Computed values

With PBEsol, we obtain for IrRh₅Sn₈ (space group P-1) a mean atomic volume of 19.6 Å3/atom. With r2SCAN+SOC, we obtain for Sc₄FeBi (space group C2/c) a mean atomic volume of 22.8 Å3/atom. Calculations on Ca₂PtAu (space group Amm2) with r2SCAN+D3(BJ)-ATM yield a mean atomic volume of 23.5 Å3/atom. Calculations on wolframite-type MgMoO4 (space group P2/c) with HSE06 yield a mean atomic volume of 10.9 Å3/atom. Measurements on MgMoO4 (C2/m) find a volume of 13.23 Å³/atom (293 K, diffraction). With SevenNet-l3i5 (machine-learned potential), we obtain for SrNi4Sn2 (space group I4/mcm) a mean atomic volume of 17.3 Å3/atom. Calculations on Sn4CdHg3Se8 (space group R3m) with rev-vdW-DF2 yield a mean atomic volume of 30.6 Å3/atom. With B1WC, we obtain for Ga₂ScAlO₆ (space group R3) a mean atomic volume of 9.7 Å3/atom. With r²SCAN, we obtain for Fe₄PtPd₂Ni₃ (space group P4mm) a mean atomic volume of 12.6 Å3/atom. With r²SCAN, we obtain for Mg₆Zn₃HgS₂Te₈ (space group Cm) a mean atomic volume of 30.2 Å3/atom. With r²SCAN, we obtain for Pt3Cu (space group R-3m) a mean atomic volume of 14.5 Å3/atom. Calculations on CoSbS₃ (space group C2/m) with rev-vdW-DF2 yield a mean atomic volume of 19.8 Å3/atom. Calculations on TaTi₃V₆W₂ (space group R3m) with HSE06 yield a mean atomic volume of 15.1 Å3/atom. With LAK, we obtain for ordered In₀.₇₅Ga₀.₂₅N (space group I-42m) a mean atomic volume of 15.0 Å3/atom. Calculations on In₃P₂As (space group Pmm2) with r²SCAN yield a mean atomic volume of 26.6 Å3/atom. With PET-OMAD-S (machine-learned potential), we obtain for Rb₂NaRhCl₆ (space group P-3m1) a mean atomic volume of 28.0 Å3/atom. Calculations on MnPt₃O₈ (space group R-3m) with r2SCAN+rVV10 (remark: not the ground state) yield a mean atomic volume of 11.5 Å3/atom. With SevenNet-0 (machine-learned potential), we obtain for AcCdPO (space group P4/nmm) a mean atomic volume of 21.4 Å3/atom. Calculations on LaNb₂O₆ (space group C2/m) with PBEsol yield a mean atomic volume of 14.0 Å3/atom. With r2SCAN+rVV10, we obtain for Ta₃NbNi₂Si₄ (space group Cm) a mean atomic volume of 13.9 Å3/atom. With rev-vdW-DF2, we obtain for 1T-hafnium(IV) selenide a mean atomic volume of 24.8 Å3/atom. Calculations on LuAlF₆ (space group Fm-3m) with PBEsol yield a mean atomic volume of 15.3 Å3/atom. With r²SCAN, we obtain for Sc₈C₄Sb₂AsP (space group Imm2) a mean atomic volume of 17.1 Å3/atom. Calculations on Sc₅Ag₄Sn (space group P4/mmm) with PET-MAD-S 1.6 (machine-learned potential) yield a mean atomic volume of 20.5 Å3/atom. Calculations on Ca₂Ir₂InSn₃ (space group Cm) with PET-OMat-S (machine-learned potential) yield a mean atomic volume of 22.9 Å3/atom.